Computed values

Within PET-OMAD-S (machine-learned potential), TiSi (Fm-3m, No. 225) is found to have a shear modulus (Hill average) of 29.54 GPa, a Young's modulus (Hill average) of 81.56 GPa, an elastic constant C11 of 280.6 GPa, an elastic constant C12 of 30.38 GPa, an elastic constant C44 of 4.05 GPa and a Poisson's ratio (Hill average) of 0.381. Experimentally, TiSi (Pnma) has a Young's modulus of 214.84 GPa. alpha-NiS (P63/mmc, No. 194) was studied in DFT-PBEsol, where its resistivity from phonons at 300 K (in the basal plane) equals 52.36 μΩ cm, its resistivity from phonons at 300 K (along c) equals 28.36 μΩ cm, its electron-phonon coupling constant λ equals 0.768 and its electrons' mean free path at 300 K equals 3.080 nm. Within DFT-PBEsol, YKS2 (R-3m, No. 166) (-0.75% (0001) biaxial strain) is found to have an elastic Debye temperature of 350.0 K. Within r²SCAN+D3(BJ), zincblende BeS (F-43m, No. 216) (at 3 GPa) is found to have a computed band gap of 3.5 eV. Experiment gives BeS (F-43m) at ambient pressure a band gap of 5.5 eV. Within DFT-PBEsol, hexagonal close-packed Y (remark: without LO-TO splitting) is found to have a highest zone-center phonon frequency of 154 cm-1. cubic Rb3Sb was studied in DFT-PBEsol, where its density equals 3.742 g/cm³, its mean distance to the nearest neighbour equals 3.791 Å, its lattice constant a equals 8.756 Å and its mean distance from the Rb site to its 8 nearest neighbours equals 3.791 Å. Measurements on it find a = 8.84 Å (BiF3 type). Measurements on Rb3Sb (cubic) find a density of 3.64 g/cm³ (X-ray density). cubic LaH2 (+3% (001) biaxial strain) was studied in DFT (r2SCAN), where its lowest optical phonon at the zone centre (negative if imaginary) equals 770.0 cm⁻¹, its resistivity from phonons at 300 K (in the basal plane) equals 25.32 μΩ cm, its resistivity from phonons at 300 K (along c) equals 21.36 μΩ cm, its electron-phonon coupling constant λ equals 0.272 and its electrons' mean free path at 300 K equals 7.505 nm. Experimentally, unstrained LaH2 (Fm-3m) has a resistivity of 30 μΩ cm (295 K). Within DFT-PBE, CsCl-type AlIr is found to have a volume of 14 Å³/atom. MgCaS2 (P4/mmm, No. 123) was studied in PBEsol+D3(BJ), where its hole mass (harmonic mean over directions) equals 0.426 m_e and its energy of mixing from CaS and MgS in the Fm-3m structure equals 59.40 meV/atom. Within SCAN, TiScN2 (P4/mmm, No. 123) is found to have a density of states within about 0.4 eV of the Fermi level of 0.276 states/eV per atom and an energy of mixing from TiN and ScN in the Fm-3m structure of 35.35 meV/atom. α-quartz SiO2 (P3121) (-1.5% biaxial strain in the (0001) plane) was studied in non-SCC DFTB (tight binding), where its volume equals 12 Å³/atom. When unstrained SiO2 (P3221) is measured, the volume is 12.54 Å³/atom (diffraction). Cu3Nb (Pm-3m, No. 221) (cell parameters taken from NbZn3) was studied in DFT-PBEsol, where its density of states within about 0.2 eV of the Fermi level equals 1.822 states/eV per atom, its mean Fermi velocity equals 1.930 10⁵ m/s and its largest spin moment on one atom equals 0.000 μB. Ga2S3 (R-3c) was studied in DFT (LDA), where its computed smallest direct gap equals 0.774 eV. When Ga2S3 (Cc) is measured, the band gap is 2.8 eV. HgCdSe2 (R3m, No. 160) was studied in DFT (LDA), where its volume equals 27 Å³/atom. tetragonal PtS ([001] axis strained uniaxially by -1.5%) was studied in DFT-PBE, where its computed band gap equals 0.4 eV. Measurements on PtS (tetragonal, B17, P42/mmc) find a band gap of 0.64 eV (polycrystal, thermal gap, p-type). gamma-AlTi was studied in DFT (r2SCAN), where its resistivity times mean free path, ρλ (in the basal plane) equals 8.545 10⁻¹⁶ Ω m² and its resistivity times mean free path, ρλ (along c) equals 10.81 10⁻¹⁶ Ω m². Within PET-OMAD-S (machine-learned potential), γ-MoC (at 10 GPa) is found to have a shear modulus (Hill average) of 230.6 GPa, a Young's modulus (Hill average) of 572.0 GPa, an elastic constant C11 of 621.2 GPa, an elastic constant C12 of 199.6 GPa, an elastic constant C13 of 214.5 GPa and an elastic constant C33 of 838.4 GPa. Within DFT-PBEsol, Zr (Fm-3m, No. 225) is found to have a lattice constant a of 4.466 Å, a density of 6.801 g/cm³, a mean distance to the nearest neighbour of 3.158 Å and a mean distance from Zr to its 12 nearest neighbours of 3.158 Å. Experiment gives Zr (P63/mmc) a density of 6.506 g/cm³ (at STP). Within DFT (r2SCAN), Na2Te (Fm-3m) is found to have a volume of 32 Å³/atom. When Na2Te (Fm-3m) is measured, the volume is 32.60 Å³/atom (diffraction). wurtzite ZnO (+1% (0001) biaxial strain) was studied in DFT-PBEsol, where its hole mass (harmonic mean over directions) equals 0.407 m_e, its shear modulus (Hill average) equals 40.23 GPa, its Young's modulus (Hill average) equals 110.2 GPa, its elastic constant C11 equals 200.6 GPa and its elastic constant C12 equals 121.4 GPa. As measured, unstrained ZnO (P63mc) has a hole mass of 0.59 m_e (overall value), a Young's modulus of 123.5 GPa (ceramic, pore-free) and a C11 of 209.7 GPa (single crystal, 300 K). As measured, unstrained ZnO (zincite, P63mc) has a shear modulus of 44.2 GPa (polycrystal, 298 K, 99% dense, ultrasonic interferometry) and a C12 of 121.1 GPa (single crystal, 298 K). tetragonal CsHF2 was studied in HSE06@PBE, where its computed smallest direct gap equals 8.754 eV. tetragonal YC2 (+2.25% shear deformation between [001] and [100]) was studied in DFT-PBEsol (remark: without LO-TO splitting), where its highest zone-center phonon frequency equals 1645 cm-1. GeSi3 (P-4m2, No. 115) (+1.2% (110) biaxial strain) was studied in DFT-PBEsol, where its shear modulus (Hill average) equals 58.96 GPa, its Young's modulus (Hill average) equals 142.7 GPa, its energy relative to the unstrained cell equals 2.876 meV/atom, its mean in-plane stress, positive in tension equals 1.844 GPa, its Poisson's ratio (Hill average) equals 0.210 and its longitudinal speed of sound in a polycrystal equals 7.179 km/s. antifluorite Li2S (Fm-3m, No. 225) (-2.4% (111) biaxial strain) was studied in GLLB-SC, where its hole mass (harmonic mean over directions) equals 0.805 m_e. Within DFT-PBE, CoVSi (F-43m, No. 216) is found to have a mean electron effective mass of 0.33 m_e. Li4Br3Cl (Pm-3m, No. 221) was studied in DFT-PBE, where its energy of mixing from LiCl and LiBr in the Fm-3m structure equals 10.30 meV/atom. Within DFT (r2SCAN), Mo2Ta (P-3m1, No. 164) is found to have a phonon-limited resistivity at 300 K of 5 μΩ cm. Y2C (R-3m, No. 166) was studied in DFT-PBEsol (remark: without LO-TO splitting), where its highest zone-center phonon frequency equals 396 cm-1. B2 CsCl was studied in hybrid DFT (HSE06), where its computed band gap equals 6.6 eV. As measured, it has a band gap of 8.3 eV. ilmenite SnCdO3 was studied in PET-OMAD-S (machine-learned potential), where its shear modulus (Hill average) equals 41.25 GPa, its Young's modulus (Hill average) equals 112.6 GPa, its elastic constant C11 equals 248.0 GPa, its elastic constant C12 equals 134.6 GPa, its elastic constant C13 equals 93.24 GPa and its elastic constant C33 equals 161.1 GPa. L10 CuPd (P4/mmm) was studied in PET-OMAD-S (machine-learned potential), where its shear modulus (Hill average) equals 47.60 GPa, its Young's modulus (Hill average) equals 130.5 GPa, its highest zone-centre vibration of the computed cell equals 239.1 cm⁻¹ and its Poisson's ratio (Hill average) equals 0.370. Within DFT (r2SCAN), AlGaN2 (R-3m, No. 166) is found to have a computed smallest direct gap of 3.510 eV.